MgZnNa4Si2Se8 (Amm2) (at 2 GPa) was studied in HSE06 hybrid DFT (remark: doubtful), where its hole mass (harmonic mean over directions) equals 0.964 m_e. When Bi2Se2Te (R-3m) is measured, the volume is 29.43 Å³/atom (diffraction). Within GFN1-xTB (tight binding), skippenite (Bi2Se2Te) (R-3m) is found to have a volume of 27.3 Å³ per atom. Within LAK, orthorhombic Zn2CdTe3 (Cmc21) is found to have a hole mass (harmonic mean over directions) of 0.285 m_e. tetragonal Re3Pt12Cu (P4/mmm) was studied in LDA (VWN), where its density of states within about 0.4 eV of the Fermi level equals 1.159 states/eV per atom. Ag2POF5 (Imm2) was studied in r2SCAN meta-GGA, where its electron effective mass equals 0.58 electron masses. Within mBJ, orthorhombic MgScNO (Pbcm) is found to have an electron effective mass of 0.84 electron masses. Within DFT (PBEsol), tetragonal CdIn2Se4 (P-42m) (lattice fixed to that of MgIn2Se4) is found to have an elastic constant C33 of 43.51 GPa, an elastic constant C44 of 22.40 GPa, a Poisson's ratio (Hill average) of 0.297, a longitudinal speed of sound in a polycrystal of 3.206 km/s, a transverse speed of sound in a polycrystal of 1.723 km/s and an elastic Debye temperature of 189.0 K. orthorhombic TeO2 (Fdd2) was studied in DFT (PBEsol), where its hole mass (harmonic mean over directions) equals 1.997 m_e. Within HSE06+D3(BJ), monoclinic C6H9AlF3NO (P21/c) is found to have a formation energy of -0.84 eV per atom. monoclinic Cu8Sn3 (C2/m) was studied in HSE06 hybrid DFT, where its calculated band gap equals 0.00 eV. La3Pd2Ge4 (C2/m) (-0.5% uniaxial strain along [010]) was studied in DFT (PBEsol), where its density of states within about 0.2 eV of the Fermi level equals 0.545 states/eV per atom, its energy relative to the unstrained cell equals 0.197 meV/atom and its uniaxial stress, positive in tension equals -0.483 GPa. CrAu6In (P4/mmm) (spins ferromagnetic) was studied in rSCAN, where its magnetic moment equals 0.55 μB per atom. When Te (P3121) is measured, the volume is 34.00 Å³/atom (diffraction). Within PBEsol+D3, trigonal Te (P3121) (remark: doubtful: it relaxed to a cell whose proportions differ from the given one's by over 8%) is found to have a volume of 30.9 Å³ per atom. Within DFT (PBEsol), tetragonal CeAu2Si2 (I4/mmm) (lattice fixed to that of CeCu2Si2) is found to have a density of states within about 0.2 eV of the Fermi level of 1.216 states/eV per atom. orthorhombic SbGaO3 (Pnma) was studied in DFT (PBEsol), where its volume equals 11.3 Å³ per atom. monoclinic Sc2GeTe4 (C2/m) was studied in DFT-LDA, where its calculated smallest direct gap equals 0.605 eV.